First-principles data

We ran r²SCAN on TiMnFe2Co4 (I4/mmm) and found that its magnetization M is 1.85 μB/atom.

We ran GGA-PBE on LuNi2Al3 (P6/mmm) and found that its rigidity modulus is 70 GPa and its Young's modulus is 176 GPa.

We ran r²SCAN on alpha-calcium pentafluoroaluminate and found that its density ρ is 2.95 g/cm^3, its energy relative to the most stable decomposition products is 5 meV per atom and its cohesive energy Ec is 5.46 eV atom⁻¹.

When LiSb(BF4)F3 (#31) is calculated with GGA-PBE, the E_f is -2.68 eV atom⁻¹.

When KYThTe4 (#11) is calculated with r2SCAN+rVV10, the magnetization M is 0.00 μB/atom.

We ran r2SCAN+rVV10 on KTlAg2S2 (#6) and found that its magnetization M is 0.00 μB/atom.

When Au2PbP2 (#63) is calculated with r2SCAN+rVV10, the density ρ is 10.57 g/cm^3, the energy relative to the most stable decomposition products is -39 meV per atom, the cohesive energy Ec is 3.72 eV atom⁻¹ and the electronic DOS g(EF) is 0.34 per eV per atom.

When Li2EuSe2 (P-3m1) is calculated with r2SCAN+rVV10, the computed band gap is 0.35 eV.

We ran r²SCAN on Sr3AlO4F (#140) and found that its density ρ is 4.86 g/cm^3, its energy relative to the most stable decomposition products is -22 meV per atom and its cohesive energy Ec is 5.71 eV atom⁻¹.

When RbCu3O2 (#164) is calculated with r²SCAN, the magnetization M is 0.00 μB/atom.

We ran r²SCAN on Zr3Fe (C2/m) and found that its largest local moment is 1.71 Bohr magnetons, its saturation magnetisation μ_0M_s is 0.00 T, its absolute DOS spin polarization at EF is 0.0 % and its magnetic energy difference ΔE = E_other − EFM (lowest-energy other order) is -18 meV per magnetic atom.

We ran r²SCAN on BaZn2Al2 (#139) and found that its rigidity modulus is 38.6 GPa and its Young's modulus is 93 GPa.

When rhombohedral CsGeCl3 (R3m) is calculated with evGW0 from r2SCAN, the smallest direct gap from eigenvalue self-consistent GW0 is 3.55 eV.

When Cs2ZnSn4 (C2) is calculated with GGA-PBE, the magnetization M is 0.00 μB/atom.

When NaSb3F10 (P63) is calculated with r²SCAN, the magnetization M is 0.00 μB/atom.

When Cs2Sn2Se5 (#5) is calculated with HSE, the computed smallest direct band-gap energy Eg,dir is 2.21 eV.

We ran r²SCAN on W2ReCo (#131) and found that its magnetization M is 0.43 μB/atom.

When CrFeAlB2 (#63) is calculated with r²SCAN (remark: the magnetic order is undecided), the largest local moment is 1.72 Bohr magnetons, the saturation magnetisation μ_0M_s is 0.25 T and the absolute DOS spin polarization at EF is 61 %.

When TiPtSi (#216) is calculated with r²SCAN, the density ρ is 8.91 g/cm^3, the energy relative to the most stable decomposition products is 12 meV per atom and the cohesive energy Ec is 6.07 eV atom⁻¹.

We ran r²SCAN on MnFe2SiN4 (#121) and found that its magnetization M is 0.00 μB/atom.

When Ta2MoOs (#225) is calculated with GGA-PBEsol, the magnetization M is 0.00 μB/atom.

We ran HISS on KAgF2 (#141) and found that its computed HISS band gap is 4.30 eV and its computed HISS minimum direct gap minus fundamental gap is 0.52 eV.

We ran r²SCAN on Pd6CuAl (#123) and found that its magnetization M is 0.00 μB/atom.

When MnNi3CuIn (#160) is calculated with r²SCAN, the magnetization M is 0.85 μB/atom.

We ran r²SCAN on Na2FeGeS4 (#82) and found that its magnetization M is 0.50 μB/atom.

We ran r²SCAN on Ba3GaSnH5 (#160) and found that its density ρ is 4.47 g/cm^3, its energy relative to the most stable decomposition products is 29 meV per atom and its cohesive energy Ec is 2.99 eV atom⁻¹.

We ran GGA-PBE on RbVTe2 (#166) and found that its V/N is 31.4 A^3/atom.

When ScMgAl4 (#216) is calculated with r²SCAN, the magnetization M is 0.00 μB/atom.

When LiBaSb (P63/mmc) is calculated with r²SCAN, the V/N is 32.1 A^3/atom. In experiments on it, the volume is 31.22 Å³/atom (293 K, diffraction).

When TaFe3B2 (#191) is calculated with r²SCAN, the E_f is -0.17 eV atom⁻¹.

When MoSi2P4 (#194) is calculated with G0W0 with spin-orbit coupling, the computed band gap is 1.15 eV.

When MgZnSe2 (#122) is calculated with r2SCAN with spin-orbit coupling, the spin-orbit split-off energy ΔSO (r2SCAN) is 0.370 eV, the valence-band-edge spin splitting calculated with r²SCAN is 0.000 meV, the r2SCAN-calculated Rashba SOC parameter α of the VB edge is 0.01 eV Å, the r2SCAN spin splitting at the conduction band minimum is 0.000 meV and the Rashba parameter at the conduction band minimum (r2SCAN) is 0.00 eV Å.